- Mg₂MnN₃ [P1̄]: DFT-PBEsol largest local magnetic moment (spin contribution) 0.932 Bohr magnetons
- CsPbGeO₃F [P6̄m2]: DFT-HSE06 V/N 21.5 Å³ per atom
- V₄ZnC₂As [P6̄m2]: DFT-PBEsol V/N 11.6 Å³ per atom
- ZrNi₄S₄ [I4̄2m]: DFT-r2SCAN formation enthalpy -0.57 eV per atom
- AgC₆F₅ ((pentafluorophenyl)silver(I)) [Cmcm], +2.25% shear, axes [001] and [100]: G0W0+BSE optical gap (lowest bright exciton) 4.099 eV, refractive index n at 589 nm with electron-hole interaction 1.833
- Ir₂CoPt [P4mm], ↑↑↓↓: DFT-PBEsol net magnetic moment μ 0.00 Bohr magnetons per atom
- Pb3CdTe4 [R-3m]: PET-MAD-S 1.6 (machine-learned potential) V/N 33.3 Å³ per atom
- WOBr₄ (tungsten tetrabromide oxide) [I4], biaxial ε∥ = -2.25%, (001) plane: r2SCAN+rVV10 calculated band gap 1.22 eV
- Pb₂Mg₅S₄Se₃ [R3m]: DFT-r2SCAN density 3.947 g/cm³, mean nearest-neighbour distance 2.570 angstrom, a 4.138 angstrom, lattice constant c 76.70 angstrom, mean distance between the lead site and the 4 closest atoms 2.878 angstrom
- ZrPtSi [Pnma], uniaxially strained by +3.6% along [100]: DFT-r2SCAN a 6.871 angstrom, length of lattice vector b 3.860 angstrom, lattice constant c 7.515 angstrom, density 10.48 g/cm³, mean nearest-neighbour distance 2.568 angstrom, shortest Pt–neighbor distance in the first coordination shell 2.460 angstrom; vs expt.: ZrPtSi (Pnma): a = 6.597, b = 3.902, c = 7.54 Å (295 K, diffraction, on the paper's own axes)
- NbCo₂NiSi₅ [P3m1], same cell size and shape as HfCo₂NiSi₅: DFT-PBEsol DOS within ~0.2 eV of EF 0.256 states/eV per atom
- Ti2Nb2WRu3 [I4mm]: DFT-PBEsol bulk elastic modulus 240 GPa
- Rb2AuCuSe2 [C2/m]: DFT-r2SCAN (remark: without LO-TO splitting) top zone-centre optical mode 310 1/cm
- IrPtCo3Al5 [P4mm]: MACE-MPA-0 (machine-learned potential) second-order elastic constant C44 110.3 GPa, ν (Hill average) 0.312, longitudinal sound speed in the polycrystalline material 5.926 km s⁻¹, polycrystalline shear wave velocity 3.096 km s⁻¹, Debye temperature from elastic constants 442.8 K
- MoWCo4Ni2 [Cmmm], +2.4% biaxial strain in the (010) plane: DFT-PBEsol calculated band gap 0.00 eV
- YNiIn [P6̄2m], biaxial ε∥ = +2%, (101̄0) plane: DFT-r2SCAN (remark: doubtful) elastic strain energy 5.935 meV per atom
- Hf₄Fe₃Co [Pmmm]: DFT-r2SCAN net magnetic moment μ 0.18 Bohr magnetons per atom
- TiMnRhGe [F4̄3m]: BEEF-vdW (remark: doubtful: the gap is so narrow that the bands may be inverted) electron effective mass 1.56 mₑ
- VMoF₆ [P4/mmm], ordered, space group P4/mmm, 67% unlike pairs: DFT-PBEsol V/N 15.6 Å³ per atom
- Sc₃Cd₂In [P4/mmm]: DFT-PBEsol calculated band gap 0.00 eV
- Zr₃Ta₃In₂ [I4mm]: DFT-r2SCAN second-order elastic constant C33 147.4 GPa, second-order elastic constant C44 76.63 GPa, ν (Hill average) 0.309, longitudinal sound speed in the polycrystalline material 4.333 km s⁻¹, polycrystalline shear wave velocity 2.280 km s⁻¹, Debye temperature from elastic constants 276.9 K
- ordered TiGa₀.₅Al₁.₅ [R3̄m]: r2SCAN+SOC V/N 15.6 Å³ per atom
- Sr₂LaTaO₆ [R3̄]: HSE06+BSE (remark: doubtful) Eb (lowest direct exciton) 1.040 eV, optical gap (lowest bright exciton) 4.675 eV, photon energy at which the absorption coefficient reaches 10 μm⁻¹ 4.661 eV, reflectivity at 589 nm 12.27 %, index of refraction at 589 nm 2.078
- YFeIrSi₂ [I4̄m2]: DFT-HSE06 lowest optical phonon frequency at Γ (imaginary shown as negative) 151.9 1/cm
- Li₁₄P₂N₆O₃ [P3̄], biaxial ε∥ = +1.2%, (0001) plane: DFT-PBEsol calculated Eg (direct) 3.951 eV
- Zr₂Mo₂CN₃ [Imm2], uniaxially strained by -0.5% along [010]: DFT-r2SCAN DOS within ~0.2 eV of EF 0.447 states/eV per atom, elastic strain energy 0.566 meV per atom, σ_uniaxial (tensile > 0) -2.798 GPa
- Ca2CuAgCoO2S2 [I-4m2]: PBEsol+SOC DOS within ~0.2 eV of EF 0.474 states/eV per atom, largest local magnetic moment (spin contribution) 1.616 Bohr magnetons, maximum absolute m_orb over all atomic sites 0.081 Bohr magnetons
- NiCuAl₂ [Imm2], (001) plane strained biaxially by +3%, remaining dimensions unchanged: DFT-PBEsol DOS within ~0.2 eV of EF 0.395 states/eV per atom, mean Fermi speed 6.620 10⁵ m/s, elastic strain energy 22.27 meV per atom, average of the two in-plane principal stresses (tension taken as positive) 8.833 GPa
- ordered MoTaS₁.₅Te₂.₅ [P3m1], same cell size and shape as Mo₂V₂S₃Te₅: DFT-HSE06 calculated band gap 0.00 eV
- GeSeO [P31]: PET-MAD-S 1.6 (machine-learned potential) Hill shear modulus 20.29 GPa, Hill-averaged Young's modulus 51.08 GPa, second-order elastic constant C11 51.36 GPa, second-order elastic constant C12 22.69 GPa, second-order elastic constant C13 24.15 GPa, second-order elastic constant C33 80.01 GPa
- La₂Sc₄P₂S [Cm]: DFT-HSE06 DOS within ~0.2 eV of EF 0.629 states/eV per atom
- ordered Ta₀.₅Nb₀.₅Pd₃ [P6̄m2]: DFT-HSE06 (remark: doubtful: it includes the strain energy of another functional's geometry) formation enthalpy -0.55 eV per atom